[PBE+U] SrScFeO4 (P212121): volume = 15 A^3/atom
[r2SCAN] LaRu2P2 (I4/mmm), -1.2% biaxial strain parallel to (110): a-axis length = 4.012 Å, c-axis length = 10.82 Å, density = 7.684 g cm⁻³, mean nearest-neighbour (NN) spacing = 2.493 Å, shortest bond length from Ru to its first coordination sphere = 2.312 Å, longest Ru bond length in the first coordination shell = 2.312 Å; vs experiment: unstrained LaRu2P2 (ThCr2Si2-type tetragonal, I4/mmm): a = 4.025, c = 10.662 Å (powder X-ray diffraction)
[r2SCAN] InAl2As2Sb (Imm2), -3% uniaxial strain along [001]: longest In bond length in the first coordination shell = 2.757 Å, average transverse strain = 1.030 %
[optB88-vdW] cubic perovskite strontium tin oxide: volume = 14 A^3/atom; vs experiment: SrSnO3 (Pnma): volume = 13.07 Å³/atom (diffraction)
[PBEsol] TiPdNi2Si4 (Pm): average of the 10 shortest interatomic distances from the Ti site = 2.678 Å
[rSCAN] Zr3Ti3Hg2 (R32), +1% biaxial strain in the (10-10) plane: D(E) averaged from about 0.2 eV below to about 0.2 eV above EF = 0.692 states/eV per atom
[LDA] plumbous bromide (Cmce), -0.5% biaxial strain parallel to (001): strain energy per atom = 0.172 meV/atom, mean in-plane stress (negative in compression) = -0.170 GPa
[HSE06@PBE] MoTe2, sheet, +2.4% biaxial strain in its plane: ionization potential (IP) = 5.1 eV